Calculated properties

1. MgP2 (space group No. 33): HSEsol calculated smallest direct band-gap energy Eg,dir 2.24 eV, mass density 2.10 g/cm³, signed distance to the hull of all other phases (positive above) 73 meV atom⁻¹
2. LaZn5 (space group P6/mmm), (30-31) surface: r2SCAN meta-GGA electron work function 3.61 eV
3. SnTe3 (space group P21/m), (100) surface: r²SCAN+rVV10 surface energy γ 0.30 J/m2
4. chromium diboride (space group No. 166): r2SCAN meta-GGA (remark: the magnetic order is undecided) maximum on-site magnetic moment 0.27 Bohr magnetons, saturation magnetization 0.00 T, absolute value of the spin polarization at EF 0.00 %, energy gain of the FM state over the most stable alternative spin configuration -1 meV per magnetic atom; vs observed: CrB2 (hexagonal C32 (AlB2-type), P6/mmm): ordered moment = 0.5 μB (single crystal, for Cr, neutron scattering)